| formula | symmetry | system | theory | remark | result | measured |
|---|---|---|---|---|---|---|
| HfZr2CN2 | C2/m | - | DFT (LDA) | - | density of states within about 0.4 eV of the Fermi energy 0.274 states/eV per atom | - |
| ordered In0.125Ga0.625Sc0.25N | P-42m | uniaxial strain ∥ [001]: -2% | PET-OMAD-S (machine-learned potential) | - | atomic volume 12.5 Å³ per atom | - |
| ordered Mg0.5Hg0.5Br2 | - | atomically thin sheet | DFT-PBE | - | calculated bandgap energy 2.30 eV | - |
| ordered Ga0.6In0.4Sb | Imm2 | - | vdW-DF-C09 | doubtful: it includes the strain energy of another functional's geometry | ΔHf -0.07 eV atom⁻¹ | - |
| ZrCl4 | P2/c | on the lattice of SnCl4 | PBE+D3(BJ) | - | nearest-neighbor distance averaged over all atoms 2.395 Å; mean distance between the zirconium site and the 6 closest atoms 2.499 Å | - |
| ordered Hf0.25Zr0.75O2 | C222 | - | PBEsol+U | - | calculated direct band gap 3.993 eV | - |
| LaPdSb2 | P4/nmm | - | DFT-PBEsol | - | bulk modulus 71 GPa | - |
| RhNiAl2 | P4/mmm | +2.4% uniaxial strain along [001], other dimensions held | MACE-MPA-0 (machine-learned potential) | without LO-TO splitting | highest-frequency Γ mode without LO–TO splitting 339 cm⁻¹ | - |
| ordered W0.5Mo0.5O3 | Cmm2 | - | DFT-PBE | - | unit-cell edge length a 10.80 Å; lattice constant b 10.83 Å; c-axis lattice parameter 3.945 Å; mass density 5.409 g cm⁻³; shortest Mo–neighbor distance in the first coordination shell 1.736 Å; longest Mo bond length in the first coordination shell 1.796 Å | - |
| α-GeTe | R3m | -0.8% biaxial strain in the (0001) plane | WC | - | calculated direct band gap 0.525 eV | - |
| MnFeAlSb | P2_1 | uniaxial strain ∥ [001]: +3% | DFT-PBE | - | unit-cell edge length a 4.834 Å; lattice constant b 4.916 Å; c-axis lattice parameter 5.059 Å; mass density 7.169 g cm⁻³; nearest-neighbor distance averaged over all atoms 2.509 Å; shortest Al–neighbor distance in the first coordination shell 2.464 Å | - |
| α-CsSnI3 | Pm-3m | - | AM05 | - | ΔHf -1.26 eV atom⁻¹ | - |
| GeSi4C | Imm2 | uniaxial strain ∥ [001]: -1% | DFT (LDA) | - | longest Ge bond length in the first coordination shell 2.319 Å; average lateral strain 0.302 % | - |
| GeSi2 | I-4m2 | uniaxial strain ∥ [001]: +1% | DFT-PBE | - | atomic volume 21.5 Å³ per atom | - |
| TiPb3O6 | P4/mmm | - | DFT-PBEsol | - | unit-cell edge length a 4.095 Å; c-axis lattice parameter 8.122 Å; mass density 9.335 g cm⁻³; nearest-neighbor distance averaged over all atoms 2.144 Å | - |
| NbVS4 | P-6m2 | - | DFT (LDA) | - | magnetic moment 0.07 Bohr magnetons per atom | - |
| SrHfO3 | R3m | pressurized to 20 GPa | GW (G0W0@PBE) | - | calculated direct band gap 5.763 eV | SrHfO3 (Pnma): band gap 6.1 eV (film, spectroscopic ellipsometry) |
| MgSnN2 | P3m1 | - | DFT (LDA) | - | atomic volume 13.6 Å³ per atom | - |
| ordered Sn0.5Si0.5O2 | Cc | [010], [001] shear strain component = +1.8% | DFT-PBE | - | nearest-neighbor distance averaged over all atoms 1.685 Å; shortest Si–neighbor distance in the first coordination shell 1.619 Å; longest Si bond length in the first coordination shell 1.650 Å | - |
| 3R-WS2 | R3m | +2% biaxial strain in the (10-10) plane, other dimensions held | SCAN | - | calculated direct band gap 1.820 eV | unstrained WS2 (3R, R3m): smallest direct gap 2.06 eV (77 K, A exciton transition energy, exciton binding not added) |
| K2NiF4-type K2MnF4 | - | uniaxial strain ∥ [110]: +1.5% | DFT-r2SCAN | - | magnetic moment 0.00 Bohr magnetons per atom | - |
| LiNbCl6 | R-3 | uniaxial strain ∥ [0001]: -2.4% | vdW-DF | doubtful | harmonic mean of the directional hole effective masses 1.240 m₀ | - |
| PbTi2HfO6 | P4/mmm | on the lattice of BaTi2HfO6 | optB88-vdW | - | density of states within about 0.2 eV of the Fermi energy 0.614 states/eV per atom | - |
| Ca3Pd2Ni2Bi8 | Pbam | - | DFT-PBE | - | ΔHf -0.42 eV atom⁻¹ | - |